formula  symmetry  system  experiment  functional  remark  result
Ga3AlP2Sb2  P3m1  -  -  WC  -  density of states within about 0.2 eV of the Fermi level 0.036 states/eV per atom
PtAl5  P-3m1  -  -  hybrid DFT (HSE06)  -  density of states within about 0.2 eV of the Fermi level 0.282 states/eV per atom
TaSi3C4  R3m  -  -  DFT-PBEsol  -  density of states within about 0.2 eV of the Fermi level 0.333 states/eV per atom
TaPd2  Immm  -0.75% biaxial strain parallel to (100)  -  WC  -  density of states within about 0.2 eV of the Fermi level 0.586 states/eV per atom; mean Fermi velocity 5.053 10⁵ m/s
MgRhPdGa  F-43m  -  -  HSE12s  -  density of states within about 0.2 eV of the Fermi level 0.317 states/eV per atom; mean Fermi velocity 6.547 10⁵ m/s
CaZn2  Imma  -  -  optB88-vdW  -  density of states within about 0.2 eV of the Fermi level 0.547 states/eV per atom
V2Mn  I4/mmm  -1.5% biaxial strain parallel to (110)  -  optB88-vdW  -  density of states within about 0.2 eV of the Fermi level 0.504 states/eV per atom; mean Fermi velocity 5.220 10⁵ m/s; energy relative to the unstrained cell 6.337 meV/atom; mean in-plane stress, positive in tension -5.619 GPa
BaPdZn2  R-3m  -  -  DFT-PBEsol  -  density of states within about 0.2 eV of the Fermi level 0.608 states/eV per atom; mean Fermi velocity 4.883 10⁵ m/s; shear modulus (Hill average) 16.48 GPa; Young's modulus (Hill average) 44.92 GPa; elastic constant C11 111.3 GPa; elastic constant C12 56.51 GPa
B31 NiSi  -  (100)-plane biaxial strain: +2%, cell clamped out of plane  -  hybrid DFT (HSE06)  doubtful  density of states within about 0.2 eV of the Fermi level 0.210 states/eV per atom
Ti2ZnSn  I4/mmm  -  -  rev-vdW-DF2  -  density of states within about 0.2 eV of the Fermi level 0.774 states/eV per atom; mean Fermi velocity 3.296 10⁵ m/s
V3S5Se  P3m1  -  -  r2SCAN+D3(BJ)-ATM  -  density of states within about 0.2 eV of the Fermi level 0.244 states/eV per atom; spin polarisation near the Fermi level -68.99 %; largest spin moment on one atom 0.970 μB
CuZr2  C2/m  5 GPa  -  DFT-PBEsol  -  density of states within about 0.2 eV of the Fermi level 0.963 states/eV per atom
YGaH6  R-3m  +2% biaxial strain parallel to (0001)  -  DFT-PBEsol  -  density of states within about 0.2 eV of the Fermi level 0.106 states/eV per atom; energy relative to the unstrained cell 3.414 meV/atom; mean in-plane stress, positive in tension 3.304 GPa
Ti3Cu4  I4/mmm  +1% strain applied along the [001] axis  unstrained Ti3Cu4 (I4/mmm): ordered moment = 0.17 μB (single crystal, for Ti, 5 K, single-crystal neutron diffraction)  rev-vdW-DF2  -  density of states within about 0.2 eV of the Fermi level 0.536 states/eV per atom; spin polarisation near the Fermi level -0.17 %; largest spin moment on one atom 0.312 μB
V2MoRh  Fm-3m  -  -  hybrid DFT (HSE06)  -  density of states within about 0.2 eV of the Fermi level 0.911 states/eV per atom; shear modulus (Hill average) 111.2 GPa; Young's modulus (Hill average) 291.7 GPa; elastic constant C11 435.8 GPa; elastic constant C12 169.8 GPa; elastic constant C44 98.62 GPa
V4Pt  R-3m  -  -  DFT (LDA)  -  density of states within about 0.2 eV of the Fermi level 1.040 states/eV per atom
white tin (Sn)  -  -3% strain applied along the [110] axis  -  r2SCAN-L  -  density of states within about 0.2 eV of the Fermi level 0.467 states/eV per atom; mean Fermi velocity 12.38 10⁵ m/s
Ti3NiPd2Ge3  Amm2  -  -  DFT (r2SCAN)  -  density of states within about 0.2 eV of the Fermi level 0.491 states/eV per atom
Ca3In2Al  Cmmm  -  -  hybrid DFT (HSE06)  -  density of states within about 0.2 eV of the Fermi level 0.342 states/eV per atom
HfTiPd2W2  Imm2  +1.5% strain applied along the [010] axis  -  DFT-PBEsol  -  density of states within about 0.2 eV of the Fermi level 1.117 states/eV per atom; energy relative to the unstrained cell 3.369 meV/atom; uniaxial stress, positive in tension 3.823 GPa
Fe2NiSn  F-43m  -  -  PBEsol+SOC  -  density of states within about 0.2 eV of the Fermi level 0.775 states/eV per atom; largest spin moment on one atom 2.725 μB; largest orbital moment on one atom, in size 0.065 μB
HfCu2Al  Fm-3m  in the TiCu2Al lattice  -  optB88-vdW  -  density of states within about 0.2 eV of the Fermi level 0.282 states/eV per atom; mean Fermi velocity 7.993 10⁵ m/s
ScPdCu  I4mm  -  -  DFT (LDA)  -  density of states within about 0.2 eV of the Fermi level 0.616 states/eV per atom; mean Fermi velocity 3.971 10⁵ m/s
Sn3S2Se2Te2  P3m1  -  -  optB88-vdW  -  density of states within about 0.2 eV of the Fermi level 0.318 states/eV per atom